Calculated properties

At the PBEsol level, FeNbF6 (Fm-3m) (spins alternating (001) planes) shows an average volume per atom of 16.0 Å^3/atom. Experimentally, FeNbF6 (R-3) has a volume of 14.92 Å³/atom (diffraction). According to WC, CrMoCN (P3m1) (+1% biaxial strain in the (0001) plane) has an electronic density of states near the Fermi level (within about 0.2 eV) of 0.499 states/eV per atom and an average Fermi velocity of 4.063 10⁵ m/s. At the SevenNet-l3i5 (machine-learned potential) level, MgSc₂O₄ (Cmce, no. 64) shows an average volume per atom of 11.8 Å^3/atom. At the r²SCAN level, Cr₂NiB₂ (Immm, no. 71) shows an electronic density of states near the Fermi level (within about 0.2 eV) of 0.527 states/eV per atom. At the r²SCAN level, Al5P2AsSb2 (Imm2) (at 1.5 GPa) (remark: doubtful) shows a m_e* of 0.29 m_0. According to PBEsol, CrRuIr₂ (P4/mmm, no. 123) has an elastic stiffness coefficient c12 of 240.8 GPa, an elastic stiffness coefficient c13 of 233.3 GPa, an elastic stiffness coefficient c33 of 545.8 GPa, an elastic stiffness coefficient c44 of 283.5 GPa, a maximum local spin moment of 1.301 μB and a Voigt-Reuss-Hill Poisson ratio ν_VRH of 0.229. According to r²SCAN, Y₂Mn₂Ga₂C (C2/m, no. 12) has an enthalpy of formation of -0.52 eV/atom. According to vdW-DF, Ni₂Pd₂Au₃In₂ (P-1, no. 2) (ordered, space group P-1, 57% unlike pairs) (remark: doubtful: it includes the strain energy of another functional's geometry) has an enthalpy of formation of -0.06 eV/atom. At the r²SCAN level, HfNb₃Co₈Cu₄ (Pm-3m, no. 221) (constrained to the HfNb₃Co₈Al₄ lattice) shows an electronic density of states near the Fermi level (within about 0.4 eV) of 0.700 states/eV per atom. At the r²SCAN level, Ir₇Sb (Fm-3m, no. 225) shows a theoretical energy band gap of 0.00 eV. According to r²SCAN, FeNi (R-3m, no. 166) has a net spin moment of 1.73 μ_B/atom. Experiment gives Fe0.5Ni0.5 (alloy, Fm-3m) a saturation moment per atom of 1.56 μB (single crystal, 300 K, disordered, volume magnetization). According to HSE06+BSE, Na₂BaSrB₂O₆ (Cm, no. 8) has an E_B of the lowest-lying direct exciton of 0.783 eV and a BSE refractive index at 589 nm of 1.808. At the rev-vdW-DF2 level, NaCl-type AlP shows an electronic density of states near the Fermi level (within about 0.2 eV) of 0.340 states/eV per atom and an average Fermi velocity of 6.402 10⁵ m/s. At the r²SCAN level, SrPdAs₂O₆ (R3m, no. 160) shows a theoretical E_g^dir of 1.191 eV. According to vdW-DF3-opt1, Pd₈Cu (I4/mmm, no. 139) has a theoretical energy band gap of 0.00 eV. According to r²SCAN, TiCo₄Al₃ (I4/mmm, no. 139) (at 9 GPa) has an average volume per atom of 11.2 Å^3/atom.